crystal & symmetry & case & theory & remark & result & experimental value \\
\hline
AuNaTe & P6$_3$/mmc & - & DFT-PBEsol & - & lattice constant a 4.651 Å; lattice constant c 8.387 Å; density 7.346 g/cm³; mean distance to the nearest neighbour 2.926 Å & a = 4.567, c = 8.483 Å (diffraction) \\
K$_2$O$_{13}$V$_6$ & C2/m & - & PBE+U & - & lattice constant a 15.57 Å; lattice constant b 3.873 Å; lattice constant c 9.068 Å; β of the conventional cell 99.60 ° & - \\
Pt2Pd3Cu & P4/mmm & - & DFT-r2SCAN & - & lattice constant a 2.766 Å; lattice constant c 11.33 Å; density 14.81 g/cm³; mean distance to the nearest neighbour 2.686 Å; shortest distance from Cu to its first shell of neighbours 2.606 Å; longest distance from Cu to its first shell of neighbours 2.766 Å & - \\
AlGa$_6$Zn & P4/mmm & at 10 gigapascals & DFT-r2SCAN & doubtful: the k-mesh, or the interpolation on it, may be too coarse & lattice constant a 3.920 Å; lattice constant c 7.869 Å & - \\
RbKMoCl4Br2 & C2 & -1.2% uniaxial strain along [001] & DFT-r2SCAN & - & lattice constant a 9.863 Å; lattice constant b 10.07 Å; lattice constant c 7.299 Å; density 3.275 g/cm³; mean distance to the nearest neighbour 2.664 Å; shortest distance from Rb to its first shell of neighbours 3.493 Å & - \\
Ge$_3$S$_4$Se$_4$Ti & P3m1 & at 1 gigapascals & r2SCAN+D3(BJ) & - & lattice constant a 3.488 Å; lattice constant c 23.33 Å; density 4.797 g/cm³; mean distance to the nearest neighbour 2.474 Å; mean distance from the Ge site to its 6 nearest neighbours 2.488 Å & - \\
Ga$_5$IrZr & P4/mmm & biaxially strained by +2% in the (001) plane & DFT-r2SCAN & - & lattice constant a 4.306 Å; lattice constant c 6.571 Å; density 8.613 g/cm³; mean distance to the nearest neighbour 2.642 Å; shortest distance from Ir to its first shell of neighbours 2.539 Å; longest distance from Ir to its first shell of neighbours 2.539 Å & - \\
CsRbO2 & C2/c & - & DFT-HSE06 & - & lattice constant a 7.350 Å; lattice constant b 7.575 Å; lattice constant c 7.090 Å; density 4.228 g/cm³; mean distance to the nearest neighbour 2.179 Å & - \\
RhPd3 & Pmmn & - & DFT-PBEsol & - & lattice constant a 4.491 Å; lattice constant b 5.436 Å; lattice constant c 4.725 Å; density 12.15 g/cm³; mean distance to the nearest neighbour 2.712 Å; shortest distance from Rh to another atom 2.718 Å & - \\
F$_6$NO$_2$Pd & Cmmm & - & r2SCAN+D3(BJ) & - & lattice constant a 6.461 Å; lattice constant b 6.852 Å; lattice constant c 5.485 Å; density 3.643 g/cm³; mean distance to the nearest neighbour 1.656 Å & - \\
3R-gallium selenide & - & - & HSE06+D3 & - & lattice constant a 3.759 Å; lattice constant c 24.42 Å; density 4.958 g/cm³; mean distance to the nearest neighbour 2.453 Å; shortest distance from Se to its first shell of neighbours 2.457 Å; longest distance from Se to its first shell of neighbours 2.457 Å & a = 3.747, c = 23.91 Å (γ); GaSe (hexagonal, layered): density = 5.03 g/cm³ \\
Br$_4$I$_2$Sn$_3$ & P$\bar{3}$m1 & biaxially strained by -2% in the (0001) plane & r2SCAN+rVV10 & - & lattice constant a 4.297 Å; lattice constant c 20.02 Å; density 4.821 g/cm³; mean distance to the nearest neighbour 3.029 Å; shortest distance from Br to its first shell of neighbours 2.985 Å; longest distance from Br to its first shell of neighbours 2.994 Å & - \\
Nb$_3$Se$_8$Zr & R$\bar{3}$m & biaxially strained by -1.2% in the (0001) plane & r2SCAN+rVV10 & - & lattice constant a 7.034 Å; lattice constant c 19.38 Å; density 6.011 g/cm³; mean distance to the nearest neighbour 2.609 Å; shortest distance from Se to its first shell of neighbours 2.604 Å; longest distance from Se to its first shell of neighbours 2.654 Å & - \\
CoFe$_4$Ga$_5$ & P4/mmm & biaxially strained by -1% in the (001) plane & DFT-PBEsol & - & lattice constant a 2.823 Å; lattice constant c 14.43 Å; density 9.116 g/cm³; mean distance to the nearest neighbour 2.462 Å; shortest distance from Co to its first shell of neighbours 2.461 Å; longest distance from Co to its first shell of neighbours 2.461 Å & - \\
Y4Ir3Au & P4/mmm & at 1.5 GPa & DFT-r2SCAN & - & lattice constant a 3.384 Å; lattice constant c 14.31 Å; density 11.44 g/cm³; mean distance to the nearest neighbour 2.956 Å; shortest distance from Y to its first shell of neighbours 2.924 Å; longest distance from Y to its first shell of neighbours 3.457 Å & - \\
RbMgBiCl6 & P312 & at 3 GPa & DFT-HSE06 & - & lattice constant a 6.768 Å; lattice constant c 6.363 Å; density 3.495 g/cm³; mean distance to the nearest neighbour 2.569 Å; shortest distance from Mg to its first shell of neighbours 2.476 Å; longest distance from Mg to its first shell of neighbours 2.476 Å & - \\
Ag$_2$Mn$_2$NiO$_6$ & R3 & - & DFT-HSE06 & - & lattice constant a 5.011 Å; lattice constant c 17.49 Å; density 6.293 g/cm³; mean distance to the nearest neighbour 2.029 Å; shortest distance from O to its first shell of neighbours 1.897 Å; longest distance from O to its first shell of neighbours 2.053 Å & - \\
Cs$_2$F$_6$KMo & Fm$\bar{3}$m & - & DFT-HSE06 & - & lattice constant a 9.279 Å; density 4.280 g/cm³; mean distance to the nearest neighbour 2.357 Å & a = 9.21 Å (elpasolite, powder diffraction), density = 4.32 g/cm³ (elpasolite, powder) \\
MoO$_6$Pb$_3$ & C2/m & biaxially strained by -3% in the (001) plane & DFT-HSE06 & - & lattice constant a 9.631 Å; lattice constant b 5.602 Å; lattice constant c 6.451 Å; density 8.951 g/cm³; mean distance to the nearest neighbour 2.056 Å; shortest distance from O to its first shell of neighbours 1.849 Å & - \\
Ca2PbCl6 & P-31m & +0.75% biaxial strain in the (0001) plane & HSE06+D3 & - & lattice constant a 7.314 Å; lattice constant c 5.847 Å; density 3.066 g/cm³; mean distance to the nearest neighbour 2.781 Å; shortest distance from Ca to its first shell of neighbours 2.766 Å; longest distance from Ca to its first shell of neighbours 2.766 Å & - \\
C$_2$H$_6$Zn & P2$_1$/c & at 1 gigapascals & HSE06+D3 & - & lattice constant a 6.872 Å; lattice constant b 7.090 Å; lattice constant c 7.622 Å; density 1.962 g/cm³; mean distance to the nearest neighbour 1.185 Å; shortest distance from H to its first shell of neighbours 1.090 Å & - \\
Ag$_2$As$_2$S$_5$Se & Cm & at 3 gigapascals & DFT-r2SCAN & - & lattice constant a 13.98 Å; lattice constant b 3.611 Å; lattice constant c 8.969 Å; density 4.727 g/cm³; mean distance to the nearest neighbour 2.361 Å; mean distance from the As site to its 6 nearest neighbours 2.548 Å & - \\
Hf2ZrVMn2Si4 & Cm & +1.6% uniaxial strain along [010] & DFT-r2SCAN & - & lattice constant a 9.501 Å; lattice constant b 3.971 Å; lattice constant c 9.240 Å; density 7.835 g/cm³; mean distance to the nearest neighbour 2.435 Å; shortest distance from Mn to its first shell of neighbours 2.229 Å & - \\
TiO2 & P63/mmc & - & DFT-PBEsol & - & lattice constant a 5.903 Å; lattice constant c 9.622 Å; density 1.827 g/cm³; mean distance to the nearest neighbour 1.806 Å; shortest distance from O to its first shell of neighbours 1.806 Å; longest distance from O to its first shell of neighbours 1.806 Å & TiO2 (phase not stated): density = 4.17 g/cm³ (rhombic form) \\
BaO$_6$PbRu$_2$ & P3m1 & - & DFT-r2SCAN & - & lattice constant a 5.779 Å; lattice constant c 5.104 Å; density 7.229 g/cm³; mean distance to the nearest neighbour 2.094 Å & - \\
CoIr$_4$Ru$_3$ & Amm2 & +1.5% uniaxial strain parallel to [100] & DFT-r2SCAN & - & lattice constant a 3.840 Å; lattice constant b 7.545 Å; lattice constant c 7.530 Å; density 17.22 g/cm³; mean distance to the nearest neighbour 2.631 Å; shortest distance from Co to its first shell of neighbours 2.649 Å & - \\
Ge$_3$La$_4$O$_2$SnY$_4$ & Amm2 & - & DFT-r2SCAN & - & lattice constant a 6.507 Å; lattice constant b 6.507 Å; lattice constant c 16.57 Å; density 6.059 g/cm³; mean distance to the nearest neighbour 2.716 Å & - \\
ZrTiS4 & P2/m & +1.5% biaxial strain in the (100) plane & HSE06+D3 & - & lattice constant a 5.874 Å; lattice constant b 3.583 Å; lattice constant c 6.207 Å; density 3.398 g/cm³; mean distance to the nearest neighbour 2.458 Å; shortest distance from Ti to its first shell of neighbours 2.435 Å & - \\
strontium pyroniobate & Cmc2$_1$ & -0.8% uniaxial strain parallel to [001] & DFT-r2SCAN & - & lattice constant a 3.975 Å; lattice constant b 26.95 Å; lattice constant c 5.690 Å; density 5.154 g/cm³; mean distance to the nearest neighbour 2.014 Å; shortest distance from O to its first shell of neighbours 1.822 Å & Sr2Nb2O7 (Cmc21): a = 3.933, b = 26.726, c = 5.683 Å (on the paper's own axes); unstrained Sr2Nb2O7 (Cmc21): density = 5.1 g/cm³ (X-ray density) \\
Al$_3$Cr$_4$ & I4/mmm & - & DFT-r2SCAN & doubtful & lattice constant a 2.993 Å; lattice constant c 20.97 Å; density 5.109 g/cm³; mean distance to the nearest neighbour 2.544 Å; shortest distance from Al to its first shell of neighbours 2.578 Å; longest distance from Al to its first shell of neighbours 3.217 Å & - \\
Pb2GeBr6 & R-3m & - & rVV10 & - & lattice constant a 4.303 Å; lattice constant c 56.49 Å; density 5.316 g/cm³; mean distance to the nearest neighbour 3.013 Å & - \\
SiTe$_4$Zr & Cmc2$_1$ & at 1.5 gigapascals & r2SCAN+rVV10 & - & lattice constant a 3.949 Å; lattice constant b 15.66 Å; lattice constant c 10.90 Å; density 6.207 g/cm³; mean distance to the nearest neighbour 2.685 Å; mean distance from the Si site to its 4 nearest neighbours 2.656 Å & - \\